At the SevenNet-l3i5 (machine-learned potential) level, alpha-SnCN2H5I3 [No. 38] (uniaxial strain ε = -1.5% along [010]) shows an average volume per atom of 22 Å³ per atom. In experiments on unstrained SnCN2H5I3 (Amm2), the volume is 21.13 Å³/atom (340 K, diffraction).
According to PBE, GeSi3 [Pm] (-4.5% biaxial strain in the (001) plane, other dimensions held) has a calculated bandgap energy of 0.0 eV.
At the PBEsol level, the potassium zinc phosphide K4ZnP2 [No. 20] (biaxially strained by +1.5% in the (001) plane) shows an average electron effective mass of 0.24 m₀.
According to r2SCAN, vacancy-ordered double perovskite cesium hexachlorotellurate(IV) has a minimum optical phonon frequency ω_min at the Γ point (imaginary modes negative) of 47.55 cm-1.
At the PBEsol level, the tungsten molybdenum nitride WMo3N4 [No. 42] (uniaxial strain ε = +1.6% along [010]) shows an average volume per atom of 10 Å³ per atom.
At the PBEsol level, ferroelectric lithium metaniobate [No. 161] shows an average volume per atom of 11 Å³ per atom. Measurements on it find a volume of 10.55 Å³/atom (diffraction).
According to WC, K2Si3C [No. 155] has a DOS within ~0.4 eV of E_F of 0.523 states/eV per atom.
At the LDA level, SiGe [No. 51] (biaxially strained by +3% in the (010) plane) shows a minimum optical phonon frequency ω_min at the Γ point (imaginary modes negative) of 108.0 cm-1.
According to rev-vdW-DF2, GeSi3C6 [R3m] (at 8 GPa) has a lattice parameter along the a axis of 2.781 Å, a unit-cell parameter c of 42.62 Å, a mass density of 3.996 g/cm3, a mean NN distance of 1.727 Å, a shortest Si nearest-neighbour distance of 1.797 Å and a longest Si–neighbour distance in the first coordination sphere of 2.348 Å.
At the r2SCAN level, intermetallic RuBi2 [No. 58] shows a DOS within ~0.2 eV of E_F of 0.144 states/eV per atom, a G_H of 63.77 GPa, a Hill Young's modulus E_H of 158.6 GPa, a Hill-averaged Poisson ratio of 0.243, a longitudinal acoustic velocity (polycrystalline average) of 3.972 km/s and a polycrystalline transverse sound velocity of 2.314 km/s.
According to GFN1-xTB (tight binding), a two-dimensional (2D) nanosheet of niobium tungsten selenide NbWSe4 (in-plane strain: +0.5%, biaxial) has a calculated bandgap energy of 0.0 eV.
At the LAK level, a two-dimensional (2D) nanosheet of Pt3SSe5 shows an average electron effective mass of 0.32 m₀.
According to GLLB-SC, the yttrium magnesium zinc selenide Y4MgZnSe8 [No. 216] has an average electron effective mass of 0.27 m₀.
At the PBE level, the lanthanum yttrium scandium oxide La2YSc3O9 [No. 164] shows a mass density of 5.271 g/cm3, a mean NN distance of 2.141 Å, a lattice parameter along the a axis of 5.752 Å, a unit-cell parameter c of 7.098 Å and a ⟨d⟩ from the Sc site to its 6 NNs of 2.047 Å.
According to LDA, the cerium tin sulfide Ce2SnS5 [No. 55] (biaxially strained by -0.5% in the (100) plane) has an average volume per atom of 20 Å³ per atom.
According to PBEsol, AlGaNAs [No. 8] has a DOS within ~0.2 eV of E_F of 0.159 states/eV per atom.
At the LDA level, tetragonal sodium metaniobate [No. 127] shows a calculated minimum direct band gap of 2.084 eV. Experiment gives NaNbO3 (Pbcm) a smallest direct gap of 4.45 eV (295 K, spectroscopic ellipsometry).
According to PBE, InAl3P2As2 [Pm] (+2.4% biaxial strain in the (001) plane, other dimensions held) has a minimum optical phonon frequency ω_min at the Γ point (imaginary modes negative) of 57.46 cm-1.
At the r2SCAN+rVV10 level, a sheet of TiBr2 (+2.4% uniaxial strain along a shortest lattice vector) shows an electron affinity of 4.3 eV.
At the PBE level, FeSbAs [No. 31] (biaxially strained by +0.5% in the (001) plane) shows a longest Fe–neighbour distance in the first coordination sphere of 2.597 Å and a (001) out-of-plane strain of -0.167 %.
According to PBE, the barium lead hafnium oxide BaPbHf2O6 [No. 25] has an average electron effective mass of 0.91 m₀.
According to PET-OMAD-S (machine-learned potential), Pt5Se4 [P21/c] has an average volume per atom of 18 Å³ per atom. When it is measured, the volume is 18.35 Å³/atom (diffraction).
According to PBEsol, LaH2 [P42/mnm] has an average volume per atom of 16 Å³ per atom. Measurements on LaH2 (Fm-3m) find a volume of 15.00 Å³/atom (diffraction).
At the r2SCAN+D3(BJ) level, mercury monobromide [No. 139] shows an average volume per atom of 30 Å³ per atom. Experimentally, it has a volume of 30.00 Å³/atom (diffraction).